First-principles data

DFT (PBEsol) gives tetragonal Au1 Ga2 Pd1 [P4/mmm, No. 123] a formation enthalpy of -0.34 eV atom⁻¹.
r2SCAN meta-GGA gives tetragonal Co2 Mo1 Ni1 [P4/mmm, No. 123] a formation enthalpy of 0.15 eV atom⁻¹.
PET-OMAD-S (machine-learned potential) predicts that monoclinic copper germanium selenide [Cc, No. 9] has a formation enthalpy of -0.23 eV atom⁻¹. In the lab, it shows a formation enthalpy of -170 kJ/mol (at 298 K, by electromotive force measurements).
r2SCAN meta-GGA predicts that monoclinic Pb1 Se1 Te1 Zn1 [Cc, No. 9] has a formation enthalpy of -0.54 eV atom⁻¹.
TPSS predicts that monoclinic Hf2 O8 Si1 Ti1 [P2/m, No. 10] (remark: doubtful: it includes the strain energy of another functional's geometry) has a formation enthalpy of -3.14 eV atom⁻¹.
PBEsol+D3(BJ) gives rhombohedral Ca1 O3 P1 [R-3, No. 148] (remark: doubtful: it includes the strain energy of another functional's geometry) a formation enthalpy of -2.24 eV atom⁻¹.
HSE06 hybrid DFT predicts that rhombohedral Al2 B1 Ga2 P5 [R3m, No. 160] (remark: doubtful: it includes the strain energy of another functional's geometry) has a formation enthalpy of -0.42 eV atom⁻¹.
HSE06 hybrid DFT gives Pt3Rh2Al [Cmmm] a formation enthalpy of -0.47 eV atom⁻¹.
DFT (PBEsol) predicts that GaAl3PAs3 [P3m1] has a formation enthalpy of -0.43 eV atom⁻¹.
DFT (PBEsol) predicts that monoclinic Co2 Cr1 Mo4 W5 [C2/m, No. 12] has a formation enthalpy of 0.28 eV atom⁻¹.
HSE06 hybrid DFT gives orthorhombic ordered GaSb0.25As0.75 [Cmc21, No. 36] a formation enthalpy of -0.39 eV atom⁻¹.
DFT (PBEsol) gives monoclinic Ag1 Mg1 Sc1 Se3 [Cm, No. 8] a formation enthalpy of -1.00 eV atom⁻¹.